PW91 predicts that ZrTiPt2Si4 (space group Pm) (+1.5% biaxial strain in the (010) plane) has a density of states within about 0.2 eV of the Fermi level of 0.362 states/eV per atom.
DFT-PBE predicts that h-boron nitride (space group P6₃/mmc) (at 2 GPa) (remark: doubtful) has a hole mass (harmonic mean over directions) of 0.895 m_e.
MACE-MPA-0 (machine-learned potential) predicts that ZnO (space group F-43m) (+5.4% shear strain between [001] and [110]) has an energy relative to the unstrained cell of 7.425 meV/atom and a shear stress of 3.572 GPa.
DFT-r2SCAN predicts that Li₃Ag₃Sn₂ (space group Pmm2) (+2% biaxial strain in the (001) plane) has a density of states within about 0.2 eV of the Fermi level of 0.256 states/eV per atom, an energy relative to the unstrained cell of 3.870 meV/atom and a mean in-plane stress, positive in tension of 1.657 GPa.
Measurements on Sr2CuTeO6 (I4/m) find an ordered moment of 0.69 μB (tetragonal double perovskite, powder, for Cu, 1.5 K, neutron diffraction). LAK predicts that Sr2CuTeO6 (space group I4/m) has a largest spin moment on one atom of 0.711 μB.
MACE-MPA-0 (machine-learned potential) gives Mn₄GaAlC₂ (space group P-6m2) an elastic constant C44 of 78.20 GPa, a Poisson's ratio (Hill average) of 0.223, a longitudinal speed of sound in a polycrystal of 6.024 km/s, a transverse speed of sound in a polycrystal of 3.596 km/s and an elastic Debye temperature of 534.2 K.
DFT-r2SCAN gives WMo₆C₇ (space group P-6m2) (-0.8% biaxial strain in the (11-20) plane) a strain normal to the (11-20) plane of 0.517 %.
DFT-r2SCAN gives AgMnAlF6 (space group P42nm) a largest spin moment on one atom of 4.640 μB.
As measured, KBr (Fm-3m) has a volume of 35.94 Å³/atom (diffraction). CHGNet 0.3.0 (machine-learned potential) gives rock-salt potassium bromide a volume of 38.0 Å³/atom.
GFN1-xTB (tight binding) predicts that GeSi2 (space group I-4m2) (+0.5% biaxial strain in the (001) plane) has a volume of 22.9 Å³/atom.
Tersoff (force field) predicts that lonsdaleite germanium (+3.6% shear strain between [11-20] and [0001]) has a lowest optical phonon at the zone centre (negative if imaginary) of 108.7 cm⁻¹.
DFT-PBE gives Sn2Si4C5Ge (space group Pm) (-1% uniaxial strain along [100]) a longest distance from C to its first shell of neighbours of 2.209 Å and a mean transverse strain of 0.181 %.